| Crystal | Symmetry | System | Method | Remark | Result | observed |
|---|---|---|---|---|---|---|
| monoclinic Si$_3$CO$_8$ | No. 5 | - | DFT-PBEsol | - | effective mass of electrons 0.53 m_0 | - |
| hexagonal TaWS$_4$ | No. 187 | uniaxial strain ε = -0.8% along [11-20] | PBE+D3(BJ) | - | mean density of states in a window of roughly ±0.2 eV centred on E$_F$ 0.386 states/eV per atom; E$_{strain}$ 0.773 meV atom⁻¹; uniaxial stress (+ tensile, − compressive) -1.622 GPa | - |
| Si-III | - | at 1.5 GPa | SCC-DFTB (tight binding) | - | atomic volume 18.2 Å³ per atom | Si (Ia-3) at ambient pressure: volume = 18.26 Å³/atom (diffraction) |
| hexagonal WCrP$_2$I$_2$ | No. 187 | - | rev-vdW-DF2 | - | mass per unit volume 7.648 g cm⁻³; average nearest-neighbour interatomic distance 2.565 angstrom; length of lattice vector a 3.351 angstrom; unit-cell parameter c 12.31 angstrom; mean Cr-site bond distance (CN = 6) 2.306 angstrom | - |
| orthorhombic Li$_2$AgCl$_3$ | No. 71 | (100) plane strained biaxially by +2.4%, remaining dimensions unchanged | MACE-MPA-0+D3(BJ) (machine-learned potential) | - | E$_{strain}$ 5.863 meV atom⁻¹; average in-plane stress (tensile positive) 2.025 GPa | - |
| FePtNi6 | Pmm2 | - | LDA (VWN) | - | net magnetic moment μ 0.86 μB per atom | - |
| monoclinic Ga$_5$AlSb$_6$ | No. 6 | - | PET-OMat-S (machine-learned potential) | - | polycrystalline shear modulus in the Voigt-Reuss-Hill approximation 29.98 GPa; VRH-averaged elastic modulus E 74.05 GPa | - |
| In2GaN3 | Cm | - | MACE-MPA-0 (machine-learned potential) | - | Debye temperature Θ$_D$ from the average sound velocity 419.1 K | - |
| CuAl2-type Pb$_2$Au | - | - | DFT-PBE | - | mean density of states in a window of roughly ±0.2 eV centred on E$_F$ 0.361 states/eV per atom | - |
| cubic Pt$_3$Al | - | - | DFT-PBE | - | mean density of states in a window of roughly ±0.2 eV centred on E$_F$ 0.713 states/eV per atom; mean magnitude of the group velocity on the Fermi surface 3.752 10⁵ m/s | - |
| HfZrS4 | - | sheet | DFT (LDA) | - | IP 6.50 eV | - |
| orthorhombic W$_2$MoReS$_8$ | No. 25 | - | PBE+D3(BJ) | - | enthalpy of formation -0.84 eV atom⁻¹ | - |
| trigonal Sc$_2$Ge$_2$Te$_5$ | No. 164 | uniaxial strain ε = -0.5% along [11-20] | rev-vdW-DF2 | - | length of lattice vector a 4.167 angstrom; unit-cell parameter c 17.08 angstrom; mass per unit volume 5.661 g cm⁻³; average nearest-neighbour interatomic distance 2.914 angstrom; minimum first-shell coordination distance d$_{min}$ of Te 2.841 angstrom; longest Te bond length in the first coordination shell 3.067 angstrom | - |
| monoclinic LaAu$_3$GeAl | No. 10 | - | PET-OMat-S (machine-learned potential) | - | bulk modulus 89 GPa | - |
| InAlN2 | P3m1 | -1.5% biaxial strain in the (0001) plane | r2SCAN+rVV10 | - | calculated minimum vertical band gap 1.278 eV | Al0.5In0.5N (alloy, wurtzite, P63mc): optical gap = 2.56 eV (film, sputtered on sapphire, degenerate n-type 10^20-10^21 cm-3, Burstein-Moss shifted) |
| monoclinic Cu$_2$TlSe$_2$O$_{10}$ | No. 12 | ε$_{biax}$ = +3% in the (001) plane | SevenNet-0 (machine-learned potential) | doubtful: it relaxed to a cell whose proportions differ from the given one's by over 8% | atomic volume 17.2 Å³ per atom | - |
| monoclinic GaIn$_2$BN$_4$ | No. 8 | at 4 GPa | HSE06@PBE | - | calculated minimum vertical band gap 1.381 eV | - |
| trigonal ScGe$_2$SbTe$_5$ | No. 156 | - | rev-vdW-DF2 | - | orientationally averaged effective hole mass (harmonic average) 0.126 m_0 | - |
| tetragonal BSnN$_2$Cl | No. 119 | - | PET-MAD-S 1.6 (machine-learned potential) | without LO-TO splitting | ω$_{max}$(Γ) 1592 1/cm | - |
| 4H-SiC | No. 186 | uniaxial strain ε = +0.8% along [1-100] | DFT-PBEsol | - | wavenumber of the lowest-lying optical phonon at the Brillouin zone centre (negative if imaginary) 187.7 1/cm; mean high-frequency relative permittivity 7.209 | unstrained SiC (4-layer polytype, P63mc): electronic permittivity = 6.78 (along c, fit to measured refractive indices) |
| orthorhombic TiWO$_4$ | No. 65 | at the lattice parameters of TiVO$_4$ | DFT-PBEsol | - | mean density of states in a window of roughly ±0.2 eV centred on E$_F$ 0.608 states/eV per atom | - |
| orthorhombic TiMo$_2$Si$_6$ | No. 21 | - | DFT (LDA) | - | mean density of states in a window of roughly ±0.2 eV centred on E$_F$ 0.370 states/eV per atom | - |
| MgZnO2 | P-3m1 | - | PBEsol+D3 | - | enthalpy of formation -2.25 eV atom⁻¹ | - |
| ordered InTe$_{0.25}$Se$_{0.625}$S$_{0.125}$ | - | isolated sheet, ΔL/L$_0$ = +3% along the in-plane direction orthogonal to a shortest lattice vector, other dimensions clamped | DFT-PBEsol | - | IP 5.81 eV | - |
| CaTiMoO6 | P312 | - | LAK | - | effective mass of electrons 2.49 m_0 | - |
| monoclinic MnFeAlAs | No. 4 | uniaxial strain ε = +2% along [100] | DFT-PBEsol | - | mean density of states in a window of roughly ±0.2 eV centred on E$_F$ 0.614 states/eV per atom; spin polarisation in the vicinity of the Fermi level -60.12 %; largest single-site spin moment (m$_{max}$) 1.922 μ_B; E$_{strain}$ 3.539 meV atom⁻¹; uniaxial stress (+ tensile, − compressive) 4.441 GPa | - |
| HgBa2Ca2Zn3O8 | P4/mmm | - | DFT-PBEsol | - | atomic volume 15.0 Å³ per atom | - |
| rhombohedral Mo$_6$SbSe$_8$ | No. 148 | - | PW91 | - | calculated energy band gap 0.00 eV | - |
| monoclinic ordered Ge$_{0.5}$Si$_{0.5}$O$_2$ | No. 12 | at 6 GPa | DFT-PBEsol | - | atomic volume 8.4 Å³ per atom | - |
| orthorhombic Ni$_2$AuSn | No. 63 | uniaxial strain ε = +2.4% along [100] | DFT-PBEsol | - | atomic volume 14.3 Å³ per atom | - |
| cubic ordered Cd$_{0.5}$Mg$_{0.5}$V$_2$O$_4$ | No. 216 | - | DFT (LDA) | - | mean density of states in a window of roughly ±0.4 eV centred on E$_F$ 0.519 states/eV per atom; spin polarisation in the vicinity of the Fermi level 9.53 %; largest single-site spin moment (m$_{max}$) 0.467 μ_B | - |
| MoSSe | - | isolated sheet, isotropic in-plane strain of +2% | DFT (LDA) | - | electron affinity χ 4.28 eV | - |